First-principles data

crystal	space group	case	functional	remark	result	measured
La2VNiO6	R-3	-1% biaxial strain in the (0001) plane	DFT (r2SCAN)	not the ground state	lattice strain Δd/d0 of the (0001) planes 0.860 %	-
Y3InN2	P6_3/mmc	at 8 GPa	DFT (PBEsol)	-	N(E) within ~0.4 eV of EF 0.415 states/eV per atom	-
Ni2CoTaO6	R3	-	PET-OMat-S (machine-learned potential)	-	G_VRH 74.67 GPa; VRH Young's modulus 196.9 GPa; elastic tensor component C11 294.1 GPa; elastic tensor component C12 140.3 GPa; elastic tensor component C13 125.5 GPa; elastic tensor component C33 261.9 GPa	-
Ir3CuZn4	Cmcm	-	SevenNet-0 (machine-learned potential)	-	vt (polycrystal) 1.613 km/s; elastic Debye temperature θD 226.4 K	-
Li3Sc3Pd2PtSi3	Imm2	-	GAM	doubtful	directional harmonic mean hole mass ⟨1/mh*⟩⁻¹ 0.326 m0	-
V2CoSn	Immm	-	DFT (PBEsol)	-	N(E) within ~0.2 eV of EF 0.927 states/eV per atom; Fermi-surface average of vF 2.818 10⁵ m/s	-
Al2S3	I4_1md	on the lattice of Al2Se3	hybrid DFT (HSE06)	-	calculated direct band gap 4.073 eV; G_VRH 20.21 GPa; VRH Young's modulus 46.22 GPa; elastic tensor component C11 64.99 GPa; elastic tensor component C12 0.67 GPa; elastic tensor component C13 4.79 GPa	unstrained Al2S3 (α, P61): band gap 4.1 eV (300 K)
Mg2Zn5S4Se3	R3m	-	PET-MAD-S 1.6 (machine-learned potential)	-	average volume per atom 22 Å³ per atom	-
LiNbO3-type ZnTiO3	R3c	+3.6% uniaxial strain along [0001]	hybrid DFT (HSE06)	-	average strain perpendicular to the loading direction -0.773 %	-
CdAsI	P2_1/m	-1.5% biaxial strain in the (001) plane	r²SCAN+D3(BJ)	-	N(E) within ~0.2 eV of EF 0.167 states/eV per atom; energy relative to the unstrained structure 2.207 meV atom⁻¹; mean in-plane stress σ∥ (positive = tensile) -0.722 GPa	-
Rb2CaF2I2	I4/mmm	-	DFT (PBEsol)	-	elastic tensor component C13 5.73 GPa; elastic tensor component C33 26.31 GPa; elastic tensor component C44 8.04 GPa; VRH Poisson's ratio 0.236; longitudinal wave velocity of the polycrystalline aggregate 2.994 km/s; vt (polycrystal) 1.760 km/s	-
ZnPb3S3Se	R3m	-	DFT (PBEsol)	-	E_f -0.5 eV per atom	-
MgSc2SiO6	R-3	-	TASK	-	me* 2.57 m0	-
Mo4TaN4	I4/m	-	PBEsol+DMFT	-	largest local d moment surviving at long times in the paramagnet 0.039 μ_B; largest unscreened (instantaneous) d-shell local moment 1.678 μ_B; mass enhancement factor 1.130	-
Ta12Os3Ir	I4/mmm	-	vdW-DF-cx	-	N(E) within ~0.4 eV of EF 0.575 states/eV per atom	-
LaFe4Al8	I4/mmm	spins ferromagnetic	LAK	-	net magnetic moment μ 0.7 Bohr magnetons per atom	-
Ta2PdS6	C2/m	+3% biaxial strain in the (100) plane	HSEsol	-	calculated electronic band gap 0.5 eV	Ta2PdS6 (C2/m): band gap 0.82 eV (nanostructure, 3 layers)
Al3P2As	C2/c	-	hybrid DFT (HSE06)	-	calculated electronic band gap 0.0 eV	-
Ti3V2N4	C2/m	at 4 GPa	rev-vdW-DF2	-	N(E) within ~0.2 eV of EF 0.291 states/eV per atom	-
Rb2Sn2AsBi	P3m1	-	DFT (PBEsol)	-	elastic tensor component C44 14.59 GPa; VRH Poisson's ratio 0.266; longitudinal wave velocity of the polycrystalline aggregate 2.792 km/s; vt (polycrystal) 1.577 km/s; elastic Debye temperature θD 157.7 K	-
K2Li2HfS4	C2/m	+1.12% shear strain between [010] and [001]	hybrid DFT (HSE06)	-	calculated electronic band gap 2.5 eV	-
VTi2Si3C6	P3m1	-	r²SCAN+rVV10	-	reflectance (589 nm) 36.17 %; refractive index at 589 nm 3.844; 589 nm extinction coefficient 0.791; refractive index at 193 nm 1.792; 193 nm extinction coefficient 1.818	-
NiTiO3	R32	R32 order with 12% unlike pairs	PBEsol+DMFT	-	largest local d moment surviving at long times in the paramagnet 1.867 μ_B; largest unscreened (instantaneous) d-shell local moment 1.904 μ_B	-
ordered MnRu2Si0.5Ge0.5	P4/mmm	-	DFT (PBEsol)	-	elastic tensor component C13 199.7 GPa; elastic tensor component C33 394.7 GPa; elastic tensor component C44 155.2 GPa; maximum site-projected spin moment 3.046 μ_B; VRH Poisson's ratio 0.290; longitudinal wave velocity of the polycrystalline aggregate 6.614 km/s	-